Gd2ReO5 (P4/n): theory against experiment

### Volume
| source | value | notes |
|---|---|---|
| r2SCAN | 13.13 Å³/atom | calculated |
| measured | 13.13 Å³/atom | diffraction |